First-principles data

When PtZrSe4 (space group No. 164) (+1.6% biaxial strain parallel to (0001)) is calculated with PBE+D3(BJ), the lattice strain Δd/d0 of the (0001) planes is -1.145 %.

When Ta3Te5Se (space group No. 8) is calculated with PET-OMat-S (machine-learned potential), the GH is 41.26 GPa, the isotropic Young's modulus in the Voigt–Reuss–Hill (VRH) scheme is 96.74 GPa, the Voigt-Reuss-Hill Poisson ratio ν_VRH is 0.172, the longitudinal sound speed in the polycrystalline material is 3.388 km s⁻¹, the transverse acoustic velocity vT in polycrystalline form is 2.131 km s⁻¹ and the ΘD (elastic) is 237.0 K.

We ran PBE+D3(BJ) on Ga2CaAs2 (space group No. 166) (remark: without LO-TO splitting) and found that its top zone-centre optical mode is 281 cm-1.

When KCdSb (space group P4/nmm) (-0.75% uniaxial strain along [110]) is calculated with WC, the calculated bandgap energy is 0.00 eV.

When Ni3CoGe2Si2 (space group No. 6) is calculated with DFT (PBE), the density is 7.049 g/cc, the mean nearest-neighbour (NN) spacing is 2.309 Å, the cell length a is 5.292 Å, the b lattice parameter is 3.346 Å, the unit-cell parameter c is 5.807 Å and the conventional-cell β is 90.04 °.

When Al2Lu5LaO12 (space group No. 8) is calculated with DFT (PBE), the electron effective mass m* is 0.39 m_e.

When AlGaO3 (space group No. 8) (-3% biaxial strain parallel to (001)) is calculated with DFT (PBEsol), the calculated Eg^dir is 3.579 eV. In the lab, AlGaO3 (alloy, R-3c) shows a band gap of 6.45 eV (film, XPS energy-loss onset).

We ran SevenNet-0 (machine-learned potential) on iron (space group No. 139) (ε_[100] = -0.8%, uniaxial) (remark: doubtful) and found that its strain-induced change in total energy is 0.153 meV per atom and its σ (uniaxial, tension positive) is -0.628 GPa.

When cubic SZO (space group No. 221) is calculated with DFT (PBE), the cell volume per atom is 14.6 A^3/atom. In experiments on SrZrO3 (Pnma), the volume is 13.79 Å³/atom (diffraction).

We ran PET-OMAD-S (machine-learned potential) on ordered In0.5Ga0.5Se (space group No. 123) (+1.5% biaxial strain parallel to (001)) and found that its wavenumber of the lowest-lying optical phonon at the Brillouin zone centre (negative if imaginary) is 36.83 cm-1.

When Al2CoIr (space group No. 225) is calculated with DFT-LDA, the cell volume per atom is 12.2 A^3/atom.

We ran DFT-LDA on Ge2In2O5 (space group No. 164) and found that its calculated bandgap energy is 0.19 eV.

When silicon (space group No. 206) is calculated with DFT (PBEsol), the GH is 60.66 GPa, the isotropic Young's modulus in the Voigt–Reuss–Hill (VRH) scheme is 148.6 GPa, the ΔE (vs. Cmcm phase) is 26.02 meV per atom, the Voigt-Reuss-Hill Poisson ratio ν_VRH is 0.225, the empirically estimated Vickers hardness is 9.159 GPa and the longitudinal sound speed in the polycrystalline material is 8.126 km s⁻¹. When Si (Fd-3m) is measured, the shear modulus is 66.7 GPa (298 K, Voigt-Reuss-Hill average), the Young's modulus is 160 GPa (roughly), the microindentation hardness is 11.27 GPa and the longitudinal speed of sound is 8.4 km/s (298 K). When Si (diamond cubic, Fd-3m) is measured, the Poisson's ratio is 0.28 (300 K, (100) orientation).

We ran DFT-LDA on BaCaAs (space group I4/mmm) and found that its E_f is -0.85 eV per atom.

When CuZnO2 (space group Cm) (at 12 GPa) is calculated with DFT (PBEsol), the cell volume per atom is 10.7 A^3/atom.

We ran r2SCAN+D3(BJ) on Ti2P3I3 (space group No. 6) (constrained to the Hf2P3I3 lattice) and found that its mean nearest-neighbour (NN) spacing is 2.537 Å and its average distance from the Ti site to the atoms in its nearest-neighbour shell is 2.469 Å.

We ran MACE-MPA-0 (machine-learned potential) on ZnCdCu2O4 (space group No. 123) and found that its cell volume per atom is 10.8 A^3/atom.

We ran DFT (PBEsol) on Ru8N5 (space group No. 123) (constrained to the Ta8N5 lattice) and found that its magnetic moment per atom is 0.15 Bohr magnetons per atom.

When Co2VTiSi2 (space group No. 26) (ε_[001] = +1.2%, uniaxial) is calculated with DFT (PBE), the cell volume per atom is 12.6 A^3/atom.

When MoZrO4 (space group No. 4) (ε_[001] = +1.5%, uniaxial) is calculated with DFT (PBE), the DOS within ~0.4 eV of EF is 0.393 states/eV per atom.

When HgCdSTe (space group No. 156) is calculated with r2SCAN+SOC, the cell volume per atom is 30.3 A^3/atom.

When AlGaAsSb (space group No. 160) is calculated with PET-OMAD-S (machine-learned potential), the c44 is 28.02 GPa, the Voigt-Reuss-Hill Poisson ratio ν_VRH is 0.266, the empirically estimated Vickers hardness is 4.561 GPa, the longitudinal sound speed in the polycrystalline material is 4.488 km s⁻¹, the transverse acoustic velocity vT in polycrystalline form is 2.536 km s⁻¹ and the ΘD (elastic) is 283.7 K.

When wurtzite GaN (space group P63mc) (-0.5% biaxial strain in the (0001) plane) is calculated with rSCAN, the cell volume per atom is 11.6 A^3/atom. When unstrained GaN (P63mc) is measured, the volume is 11.52 Å³/atom (diffraction).

We ran DFT (r2SCAN) on SnNbPb2O6 (space group No. 123) and found that its cell volume per atom is 13.6 A^3/atom.